DFT results

- orthorhombic LiCoCrF6 (space group Cmmm, no. 65): r²SCAN+U energy of formation -2.86 eV/atom
- orthorhombic PbFe4O2F10 (space group Amm2, no. 38): the learned potential PET-OMATPES, at its own relaxed structure and not DFT's volume in a learned potential, at its own relaxed structure 13.95 Å³ per atom, formation energy in a learned potential, at its own relaxed structures -2.303 eV per atom, energy above rivals in a learned potential, at its own relaxed structures 59 meV per atom
- trigonal NiAs2O6 (space group P-31m, no. 162): r2SCAN meta-GGA density 5.79 g/cm³, energy above competing phases -59 meV/atom, cohesive energy 4.36 eV/atom
- orthorhombic BaCuSF (space group Cmcm, no. 63): HSE06 hybrid DFT calculated band gap 2.32 eV; vs observed: BaCuSF (P4/nmm): optical gap = 3.2 eV (at about 300 K)
- hexagonal U2ZrSe3S3 (space group P-62m, no. 189): r2SCAN meta-GGA bulk modulus 105 GPa
- rhombohedral LiBO2 (space group R-3m, no. 166): PBE0 net moment 0.00 μB/atom
- K3TaTe4 (space group I-43m): DFT (PBE) density 4.14 g/cm³, energy above competing phases -42 meV/atom, cohesive energy 3.33 eV/atom
- TlBSe3 (space group Cc): r2SCAN meta-GGA density 5.97 g/cm³, energy above competing phases 4 meV/atom, cohesive energy 3.47 eV/atom
- orthorhombic HfIrGe (space group Pnma, no. 62): DFT (PBE) volume 16.8 Å³/atom
- hexagonal UTc2Ga (space group P63/mmc, no. 194): DFT (PBE) calculated band gap 0.00 eV
- monoclinic Sr3Al2As4 (space group C2/c, no. 15): r²SCAN+rVV10 energy of formation -1.17 eV/atom
- CdZn3S4 (space group P-43m): HSEsol calculated band gap 2.87 eV; vs observed: Cd0.25Zn0.75S (alloy, P63mc): band gap = 3.2 eV (film, optical absorption)
- rhombohedral MoBe4C3 (space group R-3m, no. 166): r2SCAN meta-GGA density 4.57 g/cm³, cohesive energy 5.63 eV/atom, states at Fermi level 0.10 per eV per atom
- orthorhombic VW2CrB6 (space group Amm2, no. 38): r2SCAN meta-GGA volume 8.9 Å³/atom
- rhombohedral Rb2AgFeCl6 (space group R-3m, no. 166): r²SCAN+U+rVV10 density 3.47 g/cm³, energy above competing phases 16 meV/atom
- Li2VO2F (space group C2/m): r²SCAN+U largest atomic moment 1.47 μB, magnetisation 0.00 T, lead of parallel spins over the best other order -57 meV per magnetic atom
- RbAu3Sn2 (space group C2/c): r2SCAN meta-GGA net moment 0.00 μB/atom
- V2Ni3Si (space group P63/mmc), no spin: r2SCAN meta-GGA density 7.38 g/cm³, cohesive energy 5.03 eV/atom, states at Fermi level 1.57 per eV per atom
- monoclinic GeO2 (space group P2/m, no. 10): r²SCAN+rVV10 density 5.50 g/cm³, energy above competing phases 121 meV/atom, cohesive energy 5.04 eV/atom; vs observed: GeO2 (amorphous): density = 3.655 g/cm³ (initial bulk density of shock-wave sample); GeO2 (tetragonal, P42/mnm): cohesive energy = 4.9919 eV per atom (0 K)
- orthorhombic Na2VCl4 (space group Cmmm, no. 65): r²SCAN+U (remark: the magnetic order is undecided) net moment 0.43 μB/atom
- orthorhombic Sr3Cu2O5 (space group Immm, no. 71): r2SCAN meta-GGA density 5.59 g/cm³, energy above competing phases 0 meV/atom, cohesive energy 4.90 eV/atom
- BaLa3O4N (space group Cmc21): DFT (PBE) net moment 0.00 μB/atom
- rhombohedral Cu2Sc6S7 (space group R-3, no. 148): DFT (PBE) volume 17.5 Å³/atom
- monoclinic Tl5Co2Cl10 (space group P2, no. 3): r²SCAN+U density 4.65 g/cm³